First-principles data

UBa2Na2O2S4 (P-1), substitutional cadmium on the sodium site (CdNa), 16.7% Cd substitution | r2SCANh (remark: doubtful) | calculated widest gap near the Fermi level: 1.073 eV
Be2LiNaP2 (P-3m1), substitutional aluminum on the beryllium site (AlBe), 1 of 8 replaced | MACE-MPA-0 (machine-learned potential) | substitution energy: 0.3 eV
SnIr2U2 (P4/mbm) | PBEsol+SOC (remark: doubtful) | net moment: 0.2 μB per atom
GaInCd4Ag2Se8 (Amm2) | PBEsol | energy of mixing from AgCd2GaSe4 and AgCd2InSe4 in the I-42m structure: 2.791 meV/atom
Sn5Ge7 (P3m1), neutral vacancy on the germanium sublattice (VGe) (site 2 of 7), 36-atom supercell, Sn-rich conditions | HSE06 (remark: doubtful: it includes the strain energy of another functional's geometry) | defect formation energy: 2.4 eV
U2SbN2 (P-3m1), (11-20) facet, 5.7 Å slab | LDA | net moment: 0.5 μB per atom
La5YSb6 (C2/m), neutral Sb vacancy (site 1 of 2), 36-atom cell, from the pure elements | r2SCAN | defect formation energy: 3.5 eV
InGa2Te3, neutral Ga-on-Te antisite (site 6 of 6) in a sheet, 36-atom cell, from the pure elements | HSE06 (remark: doubtful: it includes the strain energy of another functional's geometry) | defect formation energy: 2.9 eV
Cr2B (Fddd), (010) surface, 7.3 Å film | HSE06 | calculated band gap: 0.0 eV [measured: bulk Cr2B (Fddd): band gap 0 eV (a metal, no gap)]
SnHf3N2 (P63/mmc), neutral vacancy on the hafnium sublattice (VHf) (3-fold site), supercell size: 36 atoms | HSE12s | density of states within about 0.4 eV of the Fermi level: 0.297 states/eV per atom
SnAuMg2 (P4/mmm), (110) facet, 9.2 Å slab | MS-B86bl | calculated band gap: 0.0 eV
stillwellite-type BaBPO5, substitutional nitrogen on the oxygen site (NO) (next to 1 B and 1 P), 1 of 15 replaced | r2SCAN | net spin moment of the cell: 1 μB | largest spin moment on one atom: 0.531 μB
Al4CoRh2 (P4/mmm), neutral vacancy on the aluminum sublattice (VAl), supercell size: 28 atoms | MS0 | density of states within about 0.4 eV of the Fermi level: 0.326 states/eV per atom
Pt4Rh3Ru2 (C2/m) | r2SCAN | lattice constant a: 11.54 Å | lattice constant b: 3.841 Å | lattice constant c: 6.142 Å | density: 16.59 g/cm³ | mean distance to the nearest neighbour: 2.656 Å | β of the conventional cell: 108.3 °
B4P3As (I-42m) | GLLB-SC (remark: doubtful) | mean electron mass: 0.30 electron masses
CmAs, (001) film, about 12 Å thick | HISS (remark: doubtful) | work function: 4.0 eV
CsBeF3 (P212121), (100) surface, 9.6 Å film | r2SCAN | surface energy: 0.3 J/m²
Sn3K2Te5 (C2/m), (100) facet, 6.8 Å slab | HSE06 | mean distance to the nearest neighbour: 3.026 Å | distance between the film's outermost nuclei: 4.862 Å | shortest distance between two atoms: 2.844 Å
Rb2ZrCl4Br2 (I4/m) | PBEsol | calculated band gap: 3.2 eV [measured: Rb2ZrCl4Br2 (alloy, Fm-3m): optical gap 3.78 eV (optical band gap)]
AlGa2AsS3 (Cm) | r2SCAN | bulk modulus: 45 GPa
In7NP3As3 (Imm2), neutral phosphorus interstitial (P_i), supercell size: 28 atoms, reference: pure elements | BLYP (remark: doubtful: it includes the strain energy of another functional's geometry) | defect formation energy: 3.7 eV
Y2LaMg9 (C2/m), neutral vacancy on the magnesium sublattice (VMg) (site 2 of 3), supercell size: 36 atoms | HSEsol | density of states within about 0.4 eV of the Fermi level: 0.721 states/eV per atom
Zn3CdMgTe5 (Cm) | HSE06 | calculated smallest direct gap: 2.146 eV
CuLa4Mg (P4/mmm) | r2SCAN | calculated band gap: 0.0 eV
B4C (Cm), As substituting for C (site 1 of 3), 1 in 12 | PET-OMat-S (machine-learned potential) | substitution energy: 2.3 eV
Al3Fe8Nb (P3m1), substitutional silicon on the aluminum site (SiAl) (next to 3 Al, 12 Fe and 1 Nb), 1 of 9 replaced | r2SCAN | lattice constant a: 4.802 Å | lattice constant c: 7.737 Å | mean distance from the doped site to its 16 nearest neighbours: 2.822 Å | change in volume per atom: -0.428 %
Al3NbTi2 (P-3m1) | BEEF-vdW | density of states within about 0.2 eV of the Fermi level: 0.649 states/eV per atom
A15 PdV3, substitutional arsenic on the vanadium site (As_V), 1 of 24 replaced | r2SCAN | density of states within about 0.4 eV of the Fermi level: 1.159 states/eV per atom
K2HgGeI6 (R3), Au substituting for Hg, 1 in 4 | PBEsol | calculated widest gap near the Fermi level: 1.305 eV | calculated gap between filled and empty levels: 0.000 eV
PtSnS2Se2, neutral antisite sulfur on the selenium sublattice (SSe) (next to 1 Pt and 2 Sn) in a sheet, supercell size: 36 atoms | PBEsol (remark: doubtful) | ionization potential: 5.5 eV
Sn2Pb4Te5Se (C2/m) | r2SCAN | calculated band gap: 0.6 eV
Cu3Co2Zr3 (P31m), neutral antisite copper on the zirconium sublattice (CuZr), supercell size: 24 atoms | PBEsol | density of states within about 0.4 eV of the Fermi level: 0.756 states/eV per atom